trigonal Al2NP in #156, (11-20) surface, d_slab = 10.5 Å / BLYP / surface energy: 0.1 J/m²
trigonal Mg6S5Se in #156, Sb_{Se} center, substituted fraction x = 1/4 / DFT-LDA (remark: doubtful: the moment doesn't fit the electron count, so bands are partly filled on this k-mesh) / calculated widest gap near the Fermi level: 1.131 eV / calculated gap between filled and empty levels: 0.000 eV
monoclinic Ca3ZnCu2O6 in #10, N_{O} center (site 3 of 4), 8.33% N substitution / DFT (PBE) / lattice constant a: 5.075 Å / lattice constant b: 3.884 Å / lattice constant c: 7.575 Å / mean distance from the doped site to its 2 nearest neighbours: 1.901 Å / change in volume per atom: 0.693 %
rhombohedral Hf3Sn3N8 in #166, v_{N}^× center (next to 2 Hf and 2 Sn), cell size N_atoms = 28 / DFT (PBEsol) / mean outward shift of the defect site's first shell of neighbours: 0.016 Å / largest shift of a host atom: 0.160 Å
GaAl2As3 in Imm2, (010) surface, 18.1 Å film / DFT (PBEsol) / calculated band gap: 0.9 eV
monoclinic ordered W0.375Mo0.625N in #6, O_{i}^× center, cell size N_atoms = 32 / DFT-LDA / density of states within about 0.4 eV of the Fermi level: 0.374 states/eV per atom
tetragonal In2AlAs3 in #119, (100) surface, d_slab = 8.4 Å / HSEsol / ionization potential: 5.5 eV
TaW3C4 in Pmm2, O substituting for C (next to 2 Ta and 4 W), 1 in 16 / r2SCAN+rVV10 (remark: doubtful: it includes the strain energy of another functional's geometry) / substitution energy: -3.5 eV
alpha-sodium disulfide in #189, (10-10) surface, d_slab = 4.4 Å / optB88-vdW / electron affinity: 2.3 eV
ZrPtS2Se2 in Pm / PET-OMAD-S+D3(BJ) (machine-learned potential) / lowest optical phonon at the zone centre (negative if imaginary): 91.31 cm⁻¹
alpha-germanium monosulfide, two-dimensional crystal, 1 monolayer / rev-vdW-DF2 / electron affinity: 3.5 eV [experimental value: GeS (Pnma): electron affinity 4.11 eV (photoemission ionisation energy minus band gap)]
HAlO2 in Cmc21, neutral O vacancy (4-fold site), 32-atom cell / rev-vdW-DF2 / mean outward shift of the defect site's first shell of neighbours: -0.030 Å / largest shift of a host atom: 0.051 Å